With DFT-PBE, we obtain for hafnium mononitride (P63/mmc) an electronic DOS in a window of about ±0.2 eV centered on the Fermi energy of 0.255 states/eV per atom.
With DFT-PBE, we obtain for a (100) slab of Cd1 Cu2 La2 (Cmmm) (6.5-Å-thick slab) an average nearest-neighbor distance of 2.800 angstrom, a film thickness t from the outermost nuclear positions of 4.236 angstrom and a smallest interatomic separation of 2.600 angstrom.
With HSE06@PBE, we obtain for a (010) slab of Ge2 N4 Si1 (P21/m) (7.6-Å-thick slab) a conduction band minimum below the vacuum level of 4.59 eV.
With AM05, we obtain for a (010) slab of Cd1 Hg2 Te3 (Imm2) (13.8-Å-thick slab) (remark: doubtful: it includes the strain energy of another functional's geometry) a surface energy per unit area of 0.21 J/m².
Calculations on a neutral P vacancy (next to 1 Al and 3 Ga) in GaAlP2 (R3m) (28-atom cell) with DFT-PBEsol (remark: doubtful: the moment doesn't fit the electron count, so bands are partly filled on this k-mesh) yield a total spin magnetic moment of the cell of 0.820 Bohr magnetons and a largest local magnetic moment (spin contribution) of 0.071 Bohr magnetons.
With r2SCAN+rVV10, we obtain for ordered Hf0.8Zr0.2N (I4/m) an electronic DOS in a window of about ±0.4 eV centered on the Fermi energy of 0.298 states/eV per atom.
Calculations on the neutral Li vacancy (VLi) in Ga2 Li1 Pd1 (Fm-3m) (supercell of 32 atoms) with DFT-r2SCAN yield an electronic DOS in a window of about ±0.4 eV centered on the Fermi energy of 0.238 states/eV per atom.
Calculations on wurtzite GaAs (P63mc) with DFT-PBEsol yield a unit-cell parameter a of 3.986 angstrom and a lattice constant c of 6.573 angstrom. Experimentally, GaAs (P63mc) has a = 3.989, c = 6.564 Å (powder).
Calculations on a Te substitutional on I (TeI) in a sheet of I1 P1 Zr1 (11.1% Te doping) with DFT-PBEsol (remark: doubtful) yield an electron work function of 6.23 eV.
Calculations on a Si substitutional on Ga (SiGa) in Ga1 In1 Se3 (R32) (substitution level 1/6) with DFT-r2SCAN yield a unit-cell parameter a of 6.731 angstrom, a lattice constant c of 18.13 angstrom, a mean dopant-site bond length (CN = 6) of 2.557 angstrom and a change in average atomic volume of 0.095 %.
With DFT-r2SCAN, we obtain for ZrSn3O8 (I-42m) (remark: doubtful: the cell and its end members may not have kept one structure) a mixing energy relative to SnO2 and ZrO2 in the P42/nmc structure of -6.722 meV/atom.
Calculations on a two-dimensional (2D) nanosheet of bismuth(III) telluride (R-3m) (thickness of 3 layers) with HSE06@PBE yield an ionization potential (IP) of 5.03 eV. When Bi2Te3 (R-3m) is measured, the ionisation energy is 5.3 eV (photoemission threshold).
Calculations on a (11-20) slab of Al1 As1 Ga1 N1 (P3m1) (7.1-Å-thick slab) with optB88-vdW yield a surface energy per unit area of 0.30 J/m².
Calculations on the (110) surface of Si2N2O (Cmc21) (18.7 Å film) with HSE06@PBE yield a calculated minimum direct band gap of 5.497 eV.
Calculations on a thin (100)-oriented layer of Ag1 In1 (~7 Å thick, indexed on the ordered crystal's axes, outermost In replaced by Bi) with r2SCAN+rVV10 yield a calculated Eg of 0.00 eV.
Calculations on neutral Li in an interstitial position (Li_i) in C7 Ge1 (P-43m) (supercell of 64 atoms) with DFT-PBE yield a largest host-atom relaxation distance of 0.117 angstrom.